Calculated properties

LDA+U run on Cd₂ZnTe₃ (space group I4̄m2, tetragonal), (100)-oriented surface, 9.0 Å film finished: ionization potential (IP) = 5.43 eV
r2SCAN run on Ge₂Sb₄Se₃Te₅ (space group Cm, monoclinic), 2D sheet, 1 layer (remark: doubtful) finished: ionization potential (IP) = 5.89 eV
rev-vdW-DF2 run on tetragonal SrTiO3 (space group I4/mcm), (100) surface, 8.2 Å film finished: ionization potential (IP) = 6.38 eV [lab value: SrTiO3 (cubic perovskite, Pm-3m): ionisation energy = 7.5 eV ((001) face, photoelectron spectroscopy)]
PBEsol run on In3PAsSb (space group Imm2), (100) surface, 8.7 Å film finished: ionization potential (IP) = 4.70 eV
PBE run on GeBi2S2Te2, sheet (remark: doubtful) finished: ionization potential (IP) = 5.20 eV
PBE+D3(BJ) run on InAlGaSe₂S, 2D sheet (remark: doubtful) finished: ionization potential (IP) = 5.79 eV
HSE06@PBE run on KMgBi (space group P4/nmm, tetragonal), (100)-oriented surface, 7.3 Å film finished: ionization potential (IP) = 3.88 eV
PBEsol run on Si₂N₂O, (110) thin film, about 9 Å thick, with Sb for the outermost N finished: ionization potential (IP) = 4.98 eV